Calculated properties

## cubic Zn3MgS4 in P-43m
HSE results
computed smallest direct band-gap energy E_g,dir: 3.58 eV
computed band-gap energy (incl. SOC): 3.56 eV
lab value: Zn0.75Mg0.25S (alloy, P63mc): band gap 3.95 eV (film, 300 K, optical transmission)

## monoclinic CoCa2SbO6 in P21/c
HSE results
computed smallest direct band-gap energy E_g,dir: 2.87 eV
computed band-gap energy (incl. SOC): 2.85 eV

## orthorhombic Cu3Er2CsSe5 in Cmcm
r²SCAN results
remark: 4f levels left out
computed smallest direct band-gap energy E_g,dir: 1.60 eV

## triclinic TiAg2RbF8 in P-1
HSE results
computed smallest direct band-gap energy E_g,dir: 1.15 eV

## orthorhombic SnInF5 in Immm
HSE results
computed smallest direct band-gap energy E_g,dir: 4.86 eV
computed band-gap energy (incl. SOC): 3.62 eV
computed minimum direct band gap with spin-orbit coupling: 4.84 eV

## RbNaMgO2 in C2/c
HSE results
computed smallest direct band-gap energy E_g,dir: 4.26 eV
computed band-gap energy (incl. SOC): 4.25 eV

## vacancy-ordered double perovskite ZrCs2Cl6
GW (G0W0@r2SCAN) results
computed smallest direct band-gap energy E_g,dir: 6.52 eV
Z factor at the valence band edge: 0.78
quasi-particle pole strength at the conduction band bottom: 0.80
computed band-gap energy (incl. SOC): 6.48 eV
computed minimum direct band gap with spin-orbit coupling: 6.48 eV
lab value: ZrCs2Cl6 (Fm-3m): optical gap 4.77 eV (nanostructure, UV-visible absorption onset)

## meridianiite (MgSO4·11H2O)
HSE results
computed smallest direct band-gap energy E_g,dir: 7.15 eV
computed band-gap energy (incl. SOC): 7.10 eV

## trigonal LaCrP2O8 in P-3
HSE results
computed smallest direct band-gap energy E_g,dir: 5.46 eV

## Sm2SiAt2 in R-3m
HSE results
remark: 4f levels left out
computed smallest direct band-gap energy E_g,dir: 0.67 eV

## hexagonal Mo2WSe2S4 in P-6m2
HSE results
computed smallest direct band-gap energy E_g,dir: 1.01 eV
computed band-gap energy (incl. SOC): 0.72 eV
computed minimum direct band gap with spin-orbit coupling: 0.72 eV

## tetragonal EuFrSb in P4/nmm
HSE results
computed smallest direct band-gap energy E_g,dir: 1.67 eV

## Ga4TiO8 in C2/m
HSE results
computed smallest direct band-gap energy E_g,dir: 4.28 eV
computed band-gap energy (incl. SOC): 4.26 eV

## monoclinic MoMnF5 in C2/c
r2SCAN+U results
computed smallest direct band-gap energy E_g,dir: 3.83 eV

## orthorhombic MnCuTl2Br5 in Cmc21
HSE results
computed smallest direct band-gap energy E_g,dir: 3.36 eV
computed band-gap energy (incl. SOC): 2.60 eV

## orthorhombic Pr4O8PCl in Pmn21
HSE results
remark: 4f levels left out
computed smallest direct band-gap energy E_g,dir: 6.14 eV

## monoclinic ScRbGeTe3 in P21/m
HSE results
computed smallest direct band-gap energy E_g,dir: 1.26 eV
computed band-gap energy (incl. SOC): 1.06 eV
computed minimum direct band gap with spin-orbit coupling: 1.07 eV

## triclinic C16H12F3NO4 in P-1
HSE results
computed smallest direct band-gap energy E_g,dir: 2.85 eV
computed band-gap energy (incl. SOC): 2.70 eV

## rhombohedral LuCsS2 in R-3m
HSE results
computed smallest direct band-gap energy E_g,dir: 3.75 eV
computed band-gap energy (incl. SOC): 2.90 eV

## Ag(HF2)2 in Fddd
HSE results
computed smallest direct band-gap energy E_g,dir: 3.13 eV

## cubic double perovskite InSr2SbO6
HSE results
computed smallest direct band-gap energy E_g,dir: 3.20 eV
computed band-gap energy (incl. SOC): 3.20 eV
computed minimum direct band gap with spin-orbit coupling: 3.20 eV
lab value: InSr2SbO6 (P21/c): optical gap 4.0 eV (roughly, leaving aside a weak absorption at lower energies, at room temperature, by diffuse reflectance, on a powder); InSr2SbO6 (P21/c): band gap 4.2 eV (powder, diffuse reflectance)

## monoclinic NbNiCsO2F4 in C2
HSE results
computed smallest direct band-gap energy E_g,dir: 4.58 eV

## trigonal NpAgCs2I6 in P-3m1
HSE results
computed smallest direct band-gap energy E_g,dir: 3.24 eV

## Na2MnCl6 in R-3
HSE results
computed smallest direct band-gap energy E_g,dir: 2.28 eV